formula, space group, case, theory, remark, result, experiment
TiNb5N6, P-62m, -, GGA-PBEsol, -, softest optical mode frequency at q = 0 (negative if unstable) 172.0 cm-1; e-ph resistivity at 300 K (I ∥ ab) 31.38 μΩ cm; phonon-limited electrical resistivity ρc at 300 K 17.04 μΩ cm; electron-phonon interaction constant lambda 0.290; average distance an electron travels between collisions at 300 K 7.746 nm, -
Ag2ZnSnS4, I-42m, (110)-plane biaxial strain: +0.5%, LDA, -, average volume per atom 21.5 Å3/atom, -
K2TlInCl8, I-4, at 3 gigapascals, r²SCAN, -, a-axis lattice constant 6.673 Å; lattice constant c 14.35 Å; mass per unit volume 3.540 g/cm3; mean distance to the closest neighbouring atom 2.514 Å; minimum first-shell distance around In 2.377 Å; longest center-to-vertex distance in the In coordination polyhedron 2.377 Å, -
CsPSSe2, Immm, "uniaxially strained by +1.6% along [100], zero transverse strain", ωB97X, -, calculated Eg 6.97 eV, -
MnSnF6, Fm-3m, -, TPSS, not the ground state, average volume per atom 17.2 Å3/atom, MnSnF6 (R-3): volume 14.93 Å³/atom (diffraction)
InGaTeS5, P1, -, revTPSS, doubtful, hole effective mass mh* harmonically averaged over directions 1.882 m0, -
Mg3Sc6Hf2Ti, Cmmm, -, BEEF-vdW, -, average volume per atom 22.9 Å3/atom, -
Pt5S3Se5Te2, P3m1, (0001)-plane biaxial strain: -1%, r2SCAN+D3(BJ), -, "near-Fermi-level density of states (DOS, window half-width ≈ 0.4 eV) 0.221 states/eV per atom; E(ε) − E(0) 2.343 meV/atom; direction-averaged in-plane stress σip (positive for tension) -1.779 GPa", -